First-principles data

compound & symmetry & system & theory & remark & result & experiment \\
\hline
Ca$_{3}$V$_{2}$O$_{5}$F$_{2}$ & I4/mmm & - & PBE+U & - & volume 13.0 Å³ per atom & - \\
LuIn$_{2}$Ga & P4/mmm & - & DFT (PBEsol) & - & density of states within about 0.2 eV of the Fermi level 0.400 states/eV per atom; mean Fermi velocity 7.437 10⁵ m/s; shear modulus (Hill average) 31.61 GPa; Young's modulus (Hill average) 82.19 GPa; elastic constant C11 110.7 GPa; elastic constant C12 42.21 GPa & - \\
HfVS4 & P-6m2 & +0.8% biaxial strain in the (0001) plane & DFT-LDA & - & density of states within about 0.2 eV of the Fermi level 0.425 states/eV per atom; spin polarisation near the Fermi level -50.69 %; largest spin moment on one atom 0.639 μB & - \\
LuLa$_{4}$Sc$_{3}$Si$_{4}$ & C2/m & - & DFT (PBEsol) & - & computed band gap 0.00 eV & - \\
In2GaAlN4 & Cm & - & PET-OMat-S (machine-learned potential) & - & formation energy -0.41 eV per atom & - \\
SrC$_{2}$N$_{2}$S$_{2}$ & C2/c & - & optB88-vdW & doubtful & mean electron effective mass 1.55 electron masses & - \\
MgZn2Te3 & Cm & +3% uniaxial strain along [100], other dimensions held & DFT (PBEsol) & without LO-TO splitting & highest zone-center phonon frequency 273 cm⁻¹ & - \\
carbon & Fd-3m & -1% axial strain in the [110] direction & SevenNet-0 (machine-learned potential) & - & energy relative to the unstrained cell 1.249 meV/atom; uniaxial stress, positive in tension -7.037 GPa & - \\
MnFeGa$_{2}$F$_{10}$ & C2/m & (001) in-plane biaxial strain of -1.5% & DFT (PBE) & doubtful & energy relative to the unstrained cell 2.209 meV/atom & - \\
In$_{2}$AlBAs$_{4}$ & Cm & - & DFT (PBEsol) & - & volume 22.7 Å³ per atom & - \\
ZrSi$_{3}$C$_{2}$Ge$_{2}$ & P3m1 & - & SevenNet-0 (machine-learned potential) & doubtful: it includes the strain energy of another functional's geometry & formation energy 0.08 eV per atom & - \\
ZrSnS$_{3}$Se & P3m1 & at a pressure of 3 GPa & GW (G₀W₀@PBE) & - & computed smallest direct gap 1.978 eV & - \\
Ta$_{2}$W$_{2}$TiC$_{5}$ & I4/mmm & - & r2SCAN meta-GGA & - & volume 10.6 Å³ per atom & - \\
ordered Zr$_{0.8}$Hf$_{0.2}$O$_{2}$ & R-3m & - & PET-OMAD-S (machine-learned potential) & - & volume 10.8 Å³ per atom & - \\
paraelectric LN & - & (11-20) in-plane biaxial strain of -1% & PET-OMAD-S (machine-learned potential) & - & volume 10.4 Å³ per atom & unstrained LiNbO3 (R-3c): volume 10.29 Å³/atom (diffraction) \\
ordered Cd$_{0.5}$Zn$_{0.5}$S$_{0.5}$Se$_{0.5}$ & Pmm2 & ε = +1.6% along [001], all other strain components zero & Stillinger-Weber (force field) & - & lowest optical phonon at the zone centre (negative if imaginary) 125.3 cm⁻¹ & - \\